Simulation summary

crystal; space group; case; method; remark; result; experiment
TiWN; P31m, #157; -1.2% equibiaxial strain in (0001); DFT (r2SCAN); -; calculated band gap E_g 0.00 eV; -
vanadium nitride (VN); P63/mmc, #194; -3% equibiaxial strain in (0001); PET-OMat-S (machine-learned potential); without LO-TO splitting; highest Γ-point phonon frequency 680 cm^-1; -
PTO (PbTiO3); Pm-3m, #221; lattice fixed to that of PbSnO3; hybrid DFT (HSE06); -; calculated band gap E_g 2.66 eV; -
Cd3Mg2S5; R3m, #160; -; PET-OMat-S (machine-learned potential); -; formation energy per atom -0.95 eV per atom; -
Cs2CdHgF6; Fm-3m; -; DFT (r2SCAN); doubtful: it includes the strain energy of another functional's geometry; formation energy per atom -2.46 eV per atom; -
BiScO3; Pm-3m; -; DFT (PBEsol); -; "density 7.673 g cm⁻³; average nearest-neighbor distance ⟨d_NN⟩ 2.181 Å; lattice constant a 4.028 Å; mean Sc-site bond distance (CN = 6) 2.014 Å"; -
SiGe; Pmm2, #25; -; GFN1-xTB (tight binding); doubtful: the gap is so narrow that the bands may be crossed or inverted; calculated E_g^dir 0.281 eV; -
VSnSe4; P3m1; -; DFT (PBE); -; "DOS near E_F (about ±0.2 eV) 0.437 states/eV per atom; spin polarization ratio near the Fermi energy 69.07 %; max. atomic spin moment m_s 1.678 μ_B"; -
SrLaFeO4; Cmcm, #63; -; DFT (PBE); -; net spin moment 0.51 μB/atom; -
Hf4CN3; Pm-3m; +0.5% biaxial strain in the (001) plane; DFT (PBEsol); -; "DOS near E_F (about ±0.2 eV) 0.271 states/eV per atom; energy relative to the unstrained structure 1.054 meV per atom; avg. in-plane stress (+ = tension) 3.305 GPa"; -
NaLaTi2O6; P4/mmm; +2.4% uniaxial strain along [010]; DFT (PBEsol); -; mean ε_trans -0.566 %; -
silica (SiO2); P6222, #180; -; RPBE; -; volume per atom 14.2 Å^3/atom; volume 13.23 Å³/atom (diffraction)
Sn2GeSi3N8; Pm, #6; uniaxially strained by +1.2% along [001]; SevenNet-0 (machine-learned potential); -; "energy relative to the unstrained structure 0.809 meV per atom; longitudinal stress in uniaxial tension (+) or compression (−) 1.750 GPa"; -
fluorite CdF2; Fm-3m; +1.6% biaxial strain in the (111) plane; DFT (PBE); without LO-TO splitting; highest Γ-point phonon frequency 284 cm^-1; unstrained CdF2 (Fm-3m): highest zone-centre phonon 315 cm⁻¹ (300 K, Raman scattering)
Na4AsBr; I4/mmm, #139; ε_biax = -3% in the (001) plane, all other strains zero; vdW-DF-C09; without LO-TO splitting; highest Γ-point phonon frequency 255 cm^-1; -
Ta2CoNiSi2; R3m, #160; shear strain of +3.38% between the [11-20] and [1-100] directions; DFT (PBEsol); -; "average nearest-neighbor distance ⟨d_NN⟩ 2.392 Å; shortest Ta–neighbor distance in the first coordination shell 2.394 Å; maximum first-shell bond length around tantalum 2.444 Å"; -